Computed values

We ran r2SCAN, for the best-conducting or the mean polarisation on cubic LiMgCd2 in #225 and found that its energy of the lowest plasmon for the best-conducting or the mean polarisation is 8.84 eV.
When orthorhombic LaBiO3 in #62 is calculated with r2SCAN+rVV10, the density is 8.05 g/cm³, the energy above competing phases is 128 meV/atom and the cohesive energy is 5.52 eV/atom.
When monoclinic CdCl in #12 is calculated with r2SCAN+rVV10, the energy above competing phases is 65 meV/atom.
We ran HSE06 on tetragonal BaMoO4 and found that its calculated band gap is 5.59 eV. Experimentally, it has an optical gap of 4.43 eV (at an unstated temperature, by optical absorption, on a single crystal).
When trigonal SiP2 in #164 is calculated with r2SCAN, the volume is 15.1 Å³/atom. Experiment gives SiP2 (Pa-3) a volume of 15.28 Å³/atom (diffraction).
We ran r2SCAN on cubic AgAl in #198 and found that its volume is 16.6 Å³/atom. When AgAl (R-3m) is measured, the volume is 17.18 Å³/atom (diffraction).
We ran r2SCAN+rVV10 on monoclinic CsBrCl4 in #14 and found that its magnetic moment is 0.00 μB/atom.
When monoclinic CsWO3(OH) in #14 is calculated with r2SCAN, the density is 4.88 g/cm³, the energy above competing phases is 65 meV/atom and the cohesive energy is 5.23 eV/atom.